DFT-PBEsol gives monoclinic Cu₂InGa₄ (C2/m, No. 12) an electronic density of states near the Fermi level (within about 0.2 eV) of 0.362 states/eV per atom. DFT-PBEsol predicts that La2NiCuGe2 (P-6m2) (+2% biaxial strain in the (0001) plane, other dimensions held) has an electronic density of states near the Fermi level (within about 0.2 eV) of 0.791 states/eV per atom, a ΔE vs. the undeformed cell of 11.46 meV/atom and an average of the two in-plane principal stresses (tension taken as positive) of 4.134 GPa. WC predicts that trigonal Cu₇Ag₂ (P3̄1m, No. 162) (+1.5% shear strain between [0001] and [1-100]) (remark: doubtful) has an electronic density of states near the Fermi level (within about 0.2 eV) of 0.259 states/eV per atom. DFT-HSE06 gives orthorhombic Cu₂GeSTe₂ (Imm2, No. 44) an electronic density of states near the Fermi level (within about 0.2 eV) of 0.127 states/eV per atom. PBEsol+SOC predicts that RbMnSb (P4/nmm) (on the lattice of RbMnBi) has an electronic density of states near the Fermi level (within about 0.2 eV) of 0.692 states/eV per atom, a maximum site-projected spin moment of 3.869 μ_B and a maximum absolute site-resolved orbital moment m_orb of 0.051 μ_B. In the lab, unstrained RbMnSb (P4/nmm) shows an ordered moment of 4.22 μB (for Mn, at 9.9 K, by neutron diffraction). DFT (LDA) predicts that hexagonal HfTiGe (P6̄2m, No. 189) has an electronic density of states near the Fermi level (within about 0.2 eV) of 0.544 states/eV per atom. BEEF-vdW gives tetragonal Ba₂WCuO₆ (I4/mmm, No. 139) an electronic density of states near the Fermi level (within about 0.2 eV) of 0.095 states/eV per atom, a near-EF spin polarization of -11.22 % and a maximum site-projected spin moment of 0.604 μ_B. MGGAC gives rhombohedral TaS₂ (R3̄m, No. 166) (at 4 GPa) an electronic density of states near the Fermi level (within about 0.2 eV) of 0.460 states/eV per atom and a ⟨vF⟩ of 5.705 10⁵ m/s. r²SCAN-L predicts that monoclinic Cu₂ZnSi₂ (C2/m, No. 12) (+1% biaxial strain in the (001) plane) has an electronic density of states near the Fermi level (within about 0.2 eV) of 0.308 states/eV per atom. r²SCAN+SOC predicts that tetragonal Nb₃MoC₄ (I4/mmm, No. 139) (on the lattice of Zr3MoC4) has an electronic density of states near the Fermi level (within about 0.2 eV) of 0.490 states/eV per atom. DFT-PBEsol predicts that Al3MoC4 (R-3m) has an electronic density of states near the Fermi level (within about 0.2 eV) of 0.401 states/eV per atom, an isotropic shear modulus μ (Hill approximation) of 113.1 GPa, a Hill-averaged Young's modulus of 291.4 GPa, a C11 of 382.7 GPa, a C12 of 171.3 GPa and a C13 of 133.3 GPa. DFT-PBEsol predicts that tetragonal Pt₅PdZn₄ (P4/mmm, No. 123) has an electronic density of states near the Fermi level (within about 0.2 eV) of 0.437 states/eV per atom. DFT-PBEsol predicts that orthorhombic Ba₂IrCuIn₄ (Amm2, No. 38) has an electronic density of states near the Fermi level (within about 0.2 eV) of 0.529 states/eV per atom. DFT-r2SCAN gives tetragonal ZrTa₅Si₄ (P4/m, No. 83) an electronic density of states near the Fermi level (within about 0.2 eV) of 0.480 states/eV per atom. DFT-PBEsol gives trigonal Eu₂CN₂O₂ (P3̄m1, No. 164) an electronic density of states near the Fermi level (within about 0.2 eV) of 1.534 states/eV per atom, a near-EF spin polarization of 100 % and a maximum site-projected spin moment of 6.049 μ_B. WC predicts that tetragonal Mg₄Pd₃In (P4/mmm, No. 123) has an electronic density of states near the Fermi level (within about 0.2 eV) of 0.337 states/eV per atom. DFT-HSE06 predicts that AuPbBi (P3m1) (on the lattice of AuSnBi) has an electronic density of states near the Fermi level (within about 0.2 eV) of 0.403 states/eV per atom and a ⟨vF⟩ of 12.54 10⁵ m/s. DFT-PBEsol predicts that tetragonal W₅Ta (P4/mmm, No. 123) (+1% biaxial strain in the (001) plane) has an electronic density of states near the Fermi level (within about 0.2 eV) of 0.397 states/eV per atom, a ΔE vs. the undeformed cell of 4.967 meV/atom and an average of the two in-plane principal stresses (tension taken as positive) of 5.132 GPa. LAK gives cubic FeCo₇ (Fm3̄m, No. 225) (+2% biaxial strain in the (001) plane) an electronic density of states near the Fermi level (within about 0.2 eV) of 0.658 states/eV per atom, a near-EF spin polarization of -56.71 %, a maximum site-projected spin moment of 3.072 μ_B, a ΔE vs. the undeformed cell of 3.041 meV/atom and an average of the two in-plane principal stresses (tension taken as positive) of 1.755 GPa. optB86b-vdW predicts that trigonal W₂MoCo₂Si₄ (P3m1, No. 156) has an electronic density of states near the Fermi level (within about 0.2 eV) of 0.318 states/eV per atom. DFT-PBEsol gives hexagonal Co₂Ni₂GaSb (P6̄m2, No. 187) (on the lattice of Co2Au2GaSb) an electronic density of states near the Fermi level (within about 0.2 eV) of 1.107 states/eV per atom, a near-EF spin polarization of -29.69 % and a maximum site-projected spin moment of 0.965 μ_B. DFT-PBEsol predicts that tetragonal Mo₆SnPb (P4/mmm, No. 123) has an electronic density of states near the Fermi level (within about 0.2 eV) of 1.079 states/eV per atom, a C11 of 331.5 GPa, a C12 of 130.3 GPa, a C13 of 202.2 GPa, a C33 of 265.2 GPa and a C44 of 104.7 GPa. DFT-PBEsol gives orthorhombic V₆CrMn (Cmmm, No. 65) an electronic density of states near the Fermi level (within about 0.2 eV) of 1.095 states/eV per atom. vdW-DF-cx predicts that SrZn5Bi4 (P-3m1) has an electronic density of states near the Fermi level (within about 0.2 eV) of 0.240 states/eV per atom. DFT (LDA) predicts that Co2TaAl (P4/mmm) has an electronic density of states near the Fermi level (within about 0.2 eV) of 0.718 states/eV per atom and a ⟨vF⟩ of 3.767 10⁵ m/s. OFR2 gives orthorhombic LaY₂RhPd₂Al₃ (Amm2, No. 38) (-3% uniaxial strain along [001]) an electronic density of states near the Fermi level (within about 0.2 eV) of 0.648 states/eV per atom. DFT-r2SCAN predicts that hexagonal Ti (P6/mmm, No. 191) (+1% uniaxial strain along [0001]) (remark: doubtful: the average over energy may be far from the value at the Fermi level itself, and can even change the other way) has an electronic density of states near the Fermi level (within about 0.2 eV) of 0.851 states/eV per atom. DFT-r2SCAN predicts that tetragonal HfMnIr₂Co₂Ga₂ (P4̄m2, No. 115) has an electronic density of states near the Fermi level (within about 0.2 eV) of 0.226 states/eV per atom, a near-EF spin polarization of 48.83 %, a maximum site-projected spin moment of 3.402 μ_B and an orbital part of the moment on the most strongly magnetic element of 0.041 μ_B. DFT-r2SCAN gives CdSe (Fm-3m) (+5.4% shear strain between [110] and [001]) (remark: doubtful: the average over energy may be far from the value at the Fermi level itself, and can even change the other way) an electronic density of states near the Fermi level (within about 0.2 eV) of 0.140 states/eV per atom. r²SCAN+rVV10 predicts that tetragonal W₄Mo₃ (I4/mmm, No. 139) (+2% uniaxial strain along [110], other dimensions held) (remark: doubtful) has an electronic density of states near the Fermi level (within about 0.2 eV) of 0.446 states/eV per atom. TASK gives tetragonal K₂TcFCl₅ (I4mm, No. 107) an electronic density of states near the Fermi level (within about 0.2 eV) of 1.368 states/eV per atom. DFT-HSE06 predicts that CoNiPd2 (P-6m2) has an electronic density of states near the Fermi level (within about 0.2 eV) of 0.465 states/eV per atom, a near-EF spin polarization of -48.17 % and a maximum site-projected spin moment of 2.068 μ_B.